Calculated properties

Calculations on a two-dimensional (2D) nanosheet of Hf2TiS6 [C2/m] (thickness 1 layer) with LDA yield an ionization energy of 6.35 eV.

With MACE-MPA-0 (machine-learned potential), we obtain for the point defect v_N× (next to 1 Si) in ordered Sn1.5Si1.5N4 [P-6] (28-atom supercell, elemental reference states) (remark: doubtful: the cell's symmetry or starting geometry may have kept it from a lower structure) a defect formation enthalpy ΔHf of 0.76 eV.

With r²SCAN, we obtain for the point defect Ir_Pt (12-fold site) in Pt5HgP [P4/mmm] (1 in every 20 substituted) a density of states N(E) averaged over approximately EF ± 0.4 eV of 0.509 states/eV per atom.

Calculations on the point defect Cl_Se in HfSSe [P3m1] (1 in every 9 substituted) with LDA (remark: doubtful: it includes the strain energy of another functional's geometry) yield a substitution energy E_sub of -1.04 eV.

With r²SCAN, we obtain for the (010) face of Pt2AgCu4Al3 [Cm] (4.2-Å-thick slab) a vacuum work function of 4.63 eV.

With PBE, we obtain for ordered Cd0.5Zn0.5Te [R3m] a cell length a of 4.521 angstrom and a unit-cell edge length c of 22.27 angstrom.

With SevenNet-0 (machine-learned potential), we obtain for SrBaPbF6 [P3m1] a formation enthalpy of -3.38 eV per atom.

Calculations on N substituting for O (next to 1 Ge, 1 Mg and 2 Zn) in MgZnGeO4 [Imma] (1 in 16) with PBEsol yield a cell length a of 5.879 angstrom, a lattice parameter b of 5.869 angstrom, a unit-cell edge length c of 8.594 angstrom, an average nearest-neighbor distance at the 4-coordinate dopant site of 1.971 angstrom and a per-atom volume change ΔV/V0 of 0.338 %.

Calculations on zinc germanium arsenide [R3m] with PBEsol yield a density of states N(E) averaged over approximately EF ± 0.2 eV of 0.158 states/eV per atom and a ⟨vF⟩ of 4.887 10⁵ m/s.

Calculations on the point defect W_Ti in TiTaC2 [Pmmn] (1 in every 8 substituted) with PBEsol yield a substitution energy E_sub of 1.88 eV.

With r²SCAN, we obtain for the (11-20) face of ordered Hg0.4Zn0.6S0.8Se0.2 [R3m] (4.0-Å-thick slab) a calculated min. direct gap of 2.242 eV.

With r²SCAN+D3(BJ), we obtain for a two-dimensional (2D) nanosheet of ordered W0.5Mo0.5STe [Cm] (thickness 1 layer) a nearest-neighbor distance averaged over all atoms of 2.504 angstrom, a vertical distance between the top and bottom atoms of 3.684 angstrom, a cell length a of 3.364 angstrom and a lattice parameter b of 5.767 angstrom.

With PBE, we obtain for the (001) face of FeB-type titanium monosilicide (5.0-Å-thick slab) a surface energy per unit area of 2.38 J/m2.

Calculations on a two-dimensional (2D) nanosheet of 1T-platinum diselenide (thickness 1 layer) with LDA yield an ionization energy of 5.98 eV.

Calculations on indium(III) antimonide [Pmmn] with LDA yield an atomic volume of 26.4 Å3/atom. As measured, InSb (F-43m) has a volume of 33.85 Å³/atom (diffraction).

With PBEsol, we obtain for the point defect N_O (site 2 of 4) in ordered K2.5Na0.5SbO4 [P2] (6.25% N-doped) a cell length a of 5.674 angstrom, a lattice parameter b of 7.449 angstrom, a unit-cell edge length c of 6.334 angstrom, an average nearest-neighbor distance at the 2-coordinate dopant site of 2.192 angstrom and a per-atom volume change ΔV/V0 of 1.088 %.

With PET-OMat-S (machine-learned potential), we obtain for ordered In0.4Ga0.6P [R3m] (remark: without LO-TO splitting) a highest optical phonon frequency at Γ of 362 cm⁻¹.

Calculations on the (110) face of chalcopyrite copper indium diselenide [I-42d] (6.2-Å-thick slab) with PBEsol yield an electron affinity of 4.45 eV. Experiment gives CuInSe2 (I-42d) an electron affinity of 4.6 eV.

Calculations on a sheet of InAlSe2Te [Cm] (1 layer) with LDA yield a calculated energy band gap of 0.00 eV.

With r²SCAN, we obtain for 2H-barium manganite [P63/mmc] a maximum local spin moment of 2.810 μB. As measured, it has an ordered moment of 1.31 μB (for Mn, 1.7 K, neutron powder diffraction).

Calculations on the (010) surface of Sc3AlN4 [C2/m] (6.2 Å film) with PBE yield a calculated energy band gap of 1.11 eV.

Calculations on the point defect Pt_Co in CsCl-type SiCo [Pm-3m] (1 in every 16 substituted) with PBE (remark: doubtful) yield a density of states N(E) averaged over approximately EF ± 0.4 eV of 0.667 states/eV per atom, an electron spin polarization in an energy window around EF of -41.05 % and a total spin moment ms of the cell of 9.027 μB.

Calculations on the point defect N_O (site 1 of 4) in CdZn6O7 [C2/m] (14.3% N-doped) with r²SCAN+D3(BJ)-ATM (remark: doubtful: the moment doesn't fit the electron count, so bands are partly filled on this k-mesh) yield a total spin moment ms of the cell of 0.689 μB and a maximum local spin moment of 0.351 μB.

Calculations on the (100) surface of Ga2BAs3 [Imm2] (5.7 Å film) with PBE yield a surface energy per unit area of 0.63 J/m2.

Calculations on ordered W0.8Mo0.2S2 [Cm] with PBE+D3(BJ) yield a formation enthalpy of -0.97 eV per atom.

With optB88-vdW, we obtain for the (110) face of RuRhCo2 [P4/mmm] (7.4-Å-thick slab) a density of states N(E) averaged over approximately EF ± 0.2 eV of 1.718 states/eV per atom, an electron spin polarization in an energy window around EF of -24.19 % and a maximum local spin moment of 1.505 μB.

Calculations on a neutral O vacancy in ZrO2 [P42/nmc] (24-atom cell, Zr-rich) with MACE-MPA-0 (machine-learned potential) yield a defect formation enthalpy ΔHf of 0.51 eV.

With PBEsol, we obtain for a neutral Ge-on-Sn antisite in SnGeO2 [P4/nmm] (32-atom cell) a calculated largest energy gap near the Fermi level of 0.863 eV and a calculated HOMO-LUMO gap of 0.863 eV.

Calculations on the (11-20) face of GeSiCSn [P3m1] (7.4-Å-thick slab) with AM05 yield a calculated min. direct gap of 0.332 eV.

With PBEsol, we obtain for the point defect P_As× (site 2 of 3) in ordered InP0.125As0.875 [I-42m] (32-atom supercell, elemental reference states) a defect formation enthalpy ΔHf of 0.02 eV.

Calculations on the (010) face of TiVSi4 [Amm2] (7.0-Å-thick slab) with r²SCAN yield a density of states N(E) averaged over approximately EF ± 0.2 eV of 0.447 states/eV per atom.

Calculations on zincblende aluminum arsenide with RPBE (remark: doubtful: it includes the strain energy of another functional's geometry) yield a formation enthalpy of -0.47 eV per atom. In the lab, it shows a formation enthalpy of -27.8 kcal/mol (298 K).